{"formula": "Ni4PtFeMn4(110) surface", "sg": "P4mm", "case": "4.1 Å thick layer", "xc": "HSE06", "computed band gap [eV]": 0.0}
{"formula": "ordered Ga0.5Al0.5Cl2(001) surface", "sg": "P2_1/c", "case": "14.1 Å thick layer", "xc": "HSE06", "computed band gap [eV]": 5.3}
{"formula": "ZrTiO4", "sg": "Pmc21", "xc": "revPBE0", "computed band gap [eV]": 5.2, "expt.": "ZrTiO4 (alloy, Pbcn): band gap 3.65 eV (diffuse reflectance at room temperature)"}
{"formula": "ordered Sc0.25In0.5Al0.25N(11-20) surface", "sg": "R3m", "case": "6.3 Å thick layer", "xc": "r²SCAN", "remark": "doubtful: the gap is so narrow that the bands may be crossed or inverted", "computed band gap [eV]": 0.0}
{"formula": "In4AuNi2", "sg": "R-3m", "xc": "HSE06", "computed band gap [eV]": 0.0}
{"formula": "Pd2B(001) surface", "sg": "Pnnm", "case": "4.7 Å thick layer", "xc": "r²SCAN", "computed band gap [eV]": 0.0}
{"formula": "K2HOCl(100) surface", "sg": "P2_1/m", "case": "12.1 Å thick layer", "xc": "HSE06", "computed band gap [eV]": 4.8}
{"formula": "SnAu2Sb(11-20) surface", "sg": "R-3m", "case": "8.1 Å thick layer", "xc": "HSE06", "computed band gap [eV]": 0.0}